DFT results

compound; symmetry; method; formation energy per atom [eV atom⁻¹]; observed
N1 Zn1 Zr3; Cmcm; r²SCAN; -1.0; -
Ga2 N1 Ti6; P-3m1; r²SCAN; -0.8; -
Ag1 I6 K2 Rh1; P-3m1; r2SCAN+rVV10; -0.8; -
SmPdGa; Pnma; r²SCAN; -0.9; -
chalcopyrite BeSiP2; -; HSE06; -0.5; -
Ca4 Se3; R-3m; r2SCAN+rVV10; -2.0; -
As2 Co1 Zr6; P-62m; r²SCAN; -0.8; -
Sr3Ir2O9; R-3c; r²SCAN; -1.9; -
Mg3 O6 Te1; R-3; r2SCANh; -2.3; -
Pd2RhTe2; Ibam; r2SCAN+rVV10; -0.4; -
Al1 In2 P3; Imm2; r2SCANh; -0.5; -
Cu3 In1 O6; Cmmm; r²SCAN; -0.9; -
La3MgN; Pm-3m; r²SCAN; -0.7; -
Ge2 Sb1 Te4; C2/m; r2SCAN+rVV10; 0.0; -
Mg24 Tb5; I-43m; r²SCAN; -0.1; -
Ca1 Ge1 O5 Sn1; P-1; r²SCAN; -2.3; -
O20 Sb12 Ti1; I23; r²SCAN; -1.5; -
Li5 Nb1 O5; C2/m; HSE06; -2.3; -
Mg1 P4 Si2 Zn1; I-4; HSEsol; -0.4; -
ThPtAl; P-62m; r²SCAN; -1.2; -
Au1 Sc1; Pm-3m; r²SCAN; -0.9; formation enthalpy -152 kJ/mol
Br1 N1 O1; Pnma; optB86b-vdW; 0.0; -
Ag1 Cd1 Ga1 Te3; C2221; r2SCAN+rVV10; -0.4; -
Hg1 N1 O3; P21; rev-vdW-DF2; -0.4; -
Hf2 Pd3 Zn1; P-3m1; r²SCAN; -0.7; -
Cs2 Sn1 Te4 Zn1; I-42m; HSE06; -0.8; -
Cd6GeO8; Fm-3m; r²SCAN; -1.4; -
Al6 O12 S1 Sr4; I-43m; r²SCAN; -3.2; -
Hg8In; C2/m; vdW-DF-cx; 0.0; -
In1 Ni2 Sc6; Immm; r²SCAN; -0.4; -
F6 Pd1 Zn1; R-3; rev-vdW-DF2; -1.8; -
Bi2 Ni3 Se2; C2/m; r2SCAN+rVV10; -0.2; -